r²SCAN run on K5VO4 (Pmmn) finished: largest local magnetic moment (spin contribution) = 1.700 μB
SevenNet-l3i5 (machine-learned potential) run on Mg3InGaO6 (R3m) (remark: without LO-TO splitting) finished: ω_max(Γ) = 638 cm^-1
PW91 run on zinc silicon nitride (P-6m2) finished: mean atomic volume = 11.9 Å^3/atom
GW (G0W0@PBE) run on ZrPCl (P3m1) finished: theoretical bandgap = 2.35 eV
LDA run on Pt7FeNi8 (Fmmm) finished: mean density of states in a window of roughly ±0.4 eV centred on EF = 1.419 states/eV per atom, spin polarization P close to the Fermi level = -34.22 %, largest local magnetic moment (spin contribution) = 2.967 μB
PET-OMat-S (machine-learned potential) run on FeCoNi (Imm2), +3% uniaxial strain along [010] finished: mean atomic volume = 11.1 Å^3/atom
PBE run on TiTaGe4 (F222), -0.5% biaxial strain in the (100) plane finished: longest Ta–neighbour distance in the first coordination sphere = 2.919 Å, out-of-plane strain ε⊥ for the (100) orientation = 0.289 %
r²SCAN run on ZrSi3C2Ge2 (P3m1) finished: mean density of states in a window of roughly ±0.2 eV centred on EF = 0.269 states/eV per atom
HSE06 run on YAl2N3 (P-3m1), on the lattice of YSc2N3 finished: theoretical bandgap = 2.11 eV
rev-vdW-DF2 run on GeBiSbS4, free-standing 2D crystal, uniaxial strain of +2% in the sheet plane, transverse to the shortest primitive vector finished: strain energy Es = 1.758 meV per atom, σ2D (uniaxial, tensile positive) = 1.521 N/m
SevenNet-l3i5 (machine-learned potential) run on Ba2SrHf3O9 (P-3m1) finished: formation enthalpy = -3.38 eV per atom
AM05 run on Ga4PAs3 (Cm) finished: theoretical bandgap = 0.40 eV [observed: Ga4PAs3 (alloy, F-43m): band gap 1.72 eV (film, photoluminescence)]
HSE06@PBE run on Sn3GeSi2N8 (Pm), -3.6% equibiaxial strain in (001) finished: theoretical Eg^dir = 2.263 eV
PBE run on AlMoCo6 (P-6m2), -1.6% biaxial strain in the (11-20) plane finished: mean density of states in a window of roughly ±0.2 eV centred on EF = 1.178 states/eV per atom, spin polarization P close to the Fermi level = -53.57 %, largest local magnetic moment (spin contribution) = 1.076 μB, mean biaxial stress (tension positive) = -5.490 GPa
PBE run on RuNiAl2 (P4/mmm), -1.6% biaxial strain in the (001) plane finished: lowest optical phonon frequency at Γ (imaginary shown as negative) = 166.2 cm^-1
LDA (VWN) run on TiSnSe4, sheet, +1% biaxial strain in its plane (remark: doubtful) finished: mean density of states in a window of roughly ±0.2 eV centred on EF = 0.221 states/eV per atom
PBE run on Ba3ZrSn2O9 (Cmmm) finished: theoretical Eg^dir = 2.530 eV
PBEsol run on Sn3P4 (I-43d), under an applied pressure of 20 GPa finished: cell parameter a = 7.745 Å, theoretical density = 6.863 g/cm³, mean NN distance = 2.597 Å, average distance from the P site to its 3 nearest neighbors = 2.597 Å
PW91 run on Sr2HfTiO6 (I4/m) (remark: doubtful) finished: direction-averaged hole mass mh (harmonic mean) = 1.973 m₀
PBEsol run on GaAlN2 (R3m) finished: mean atomic volume = 10.9 Å^3/atom
r²SCAN run on Al5PAs2Sb2 (R3m) finished: theoretical Eg^dir = 0.966 eV
PBEsol run on Li2TaNbO6 (C2), +0.5% equibiaxial strain in (100) finished: electron effective mass m* = 1.89 m₀
PBEsol run on beta-SbO2 (C2/c), +3% uniaxial strain along [100] finished: cell parameter a = 12.43 Å, b lattice parameter = 4.840 Å, cell parameter along the c axis = 5.382 Å, theoretical density = 6.531 g/cm³, mean NN distance = 2.013 Å, shortest Sb–X distance (X in the first shell) = 1.978 Å [observed: SbO2 (C2/c): a = 12.061, b = 4.836, c = 5.383 Å (single crystal, single-crystal X-ray diffraction, on the paper's own axes); unstrained SbO2 (cervantite, Pna21): density 6.64 g/cm³ (synthetic)]
LAK run on Cu3Al (Pmmm) finished: theoretical bandgap = 0.00 eV
PBEsol run on CaZnAsI (Pmm2) finished: electron effective mass m* = 0.20 m₀
LDA run on In2Ga3AlAs6 (P3m1), +1% equibiaxial strain in (0001) finished: strain energy Es = 2.114 meV per atom, mean biaxial stress (tension positive) = 1.385 GPa
HSE06@PBE run on zirconium tetrachloride (P2/c), +0.75% shear deformation between [010] and [001] finished: theoretical Eg^dir = 5.196 eV
HSE06@PBE run on defect chalcopyrite mercury thiogallate, (001) in-plane biaxial strain of +1.5%, no out-of-plane cell relaxation finished: theoretical bandgap = 2.61 eV [observed: unstrained HgGa2S4 (I-4): band gap 2.84 eV]
SCAN run on SnPb2S3 (I4/mmm), ε_[001] = +0.75%, uniaxial finished: mean atomic volume = 25.9 Å^3/atom
PET-OMat-S (machine-learned potential) run on B4PAsSb2 (Pm) finished: formation enthalpy = 0.15 eV per atom
r²SCAN run on PbCaHf2O6 (P4/mmm) finished: electron effective mass m* = 0.63 m₀
MS2 run on ZrTi3Si4 (Pmm2) finished: mean density of states in a window of roughly ±0.2 eV centred on EF = 0.431 states/eV per atom